Calculated properties

Cr₅B₃ (space group I4/mcm)
functional: PET-MAD-S 1.6 (machine-learned potential)
average volume per atom: 9 Å³ per atom
observed: volume = 9.91 Å³/atom (diffraction)

Ti₂Ta₂CoAl₇ (space group Imm2), under biaxial strain of -1% in the (001) plane
functional: GGA-PBEsol
theoretical E_gap: 0.0 eV

TiMoInC (space group P6₃mc)
functional: r²SCAN
average volume per atom: 15 Å³ per atom

LuWF₆ (space group Fm3̄m)
functional: r²SCAN
ρ: 5.369 g/cc
mean nearest-neighbour (NN) spacing: 2.058 Å
lattice parameter a: 8.363 Å
⟨dNN⟩ (Lu site, 6-fold coordination): 2.135 Å

ZnIn₂GeO₆ (space group R3), uniaxial [0001] strain of -2.4%
functional: HSE
average lateral strain: 0.416 %

36H-carborundum, under biaxial strain of -0.75% in the (0001) plane
functional: CHGNet 0.3.0 (machine-learned potential)
elastic strain energy: 1.035 meV/atom
half-trace of the in-plane stress tensor (compression negative): -2.178 GPa

MgAg₂GeTe₄ (space group P1)
functional: evGW0@r2SCAN
theoretical E_gap: 0.6 eV

Y₄Ir₃Au (space group P4/mmm)
functional: r2SCAN-L
average volume per atom: 21 Å³ per atom